{"compound": "NaGeTe", "space_group": "P4/nmm", "method": "r²SCAN", "density [g/cm³]": 4.73, "energy above competing phases [meV/atom]": 383, "cohesive energy [eV/atom]": 2.65, "states at Fermi level [per eV per atom]": 0.37}
{"compound": "Cs3HTe", "space_group": "Pm-3m", "method": "r²SCAN", "density [g/cm³]": 4.26, "energy above competing phases [meV/atom]": 9, "cohesive energy [eV/atom]": 2.19}
{"compound": "MoBTe3", "space_group": "P-3m1", "method": "r²SCAN+D4", "energy of formation [eV/atom]": -0.13}
{"compound": "NiSbTe", "space_group": "P3m1", "system": "wavelength: 633, thickness: 10", "method": "PBE, from the optical spectrum", "plasma energy of the free electrons [eV]": 5.40}
{"compound": "ordered Cs2K0.5Li0.5GaF6", "space_group": "R-3m", "method": "r²SCAN", "net moment [μB/atom]": 0.00}
{"compound": "LaPt", "space_group": "Fm-3m", "method": "GGA-PBE", "net moment [μB/atom]": 0.00}
{"compound": "NaLaS2", "space_group": "R-3m", "method": "r²SCAN", "volume [Å³/atom]": 25.6}
{"compound": "Na3HSe", "space_group": "Pm-3m", "method": "HSE", "calculated band gap [eV]": 3.84}
{"compound": "AgVS2", "space_group": "P-6m2", "method": "r²SCAN", "energy of formation [eV/atom]": -0.81}
{"compound": "Zn3Te", "space_group": "Pm-3m", "method": "r²SCAN+rVV10, from the optical spectrum", "plasma energy of the free electrons [eV]": 8.99}
{"compound": "MgAl4B", "space_group": "P6/mmm", "method": "r²SCAN", "net moment [μB/atom]": 0.00}
{"compound": "CaO", "method": "DD-r²SCANH", "excess of the least direct gap over the band gap by DD-r2SCANH [eV]": 0.44}
{"compound": "Nb2PN", "space_group": "P63/mmc", "method": "GGA-PBEsol", "resistivity at 300 K of a square wire 8 nm wide [μΩ cm]": 66.9}
{"compound": "ReTeS", "space_group": "F-43m", "measured": "volume 21.11 Å³/atom (296 K, diffraction)", "method": "r²SCAN+rVV10", "volume [Å³/atom]": 21.3}
{"compound": "CuSe", "space_group": "F-43m", "method": "r²SCAN", "resistivity at 300 K of a square wire 8 nm wide in r2SCAN [μΩ cm]": 28.5}
{"compound": "KZnP", "space_group": "P63/mmc", "method": "r²SCAN, of the electrons alone, at long wavelengths", "birefringence": 0.840, "refractive index": 2.617}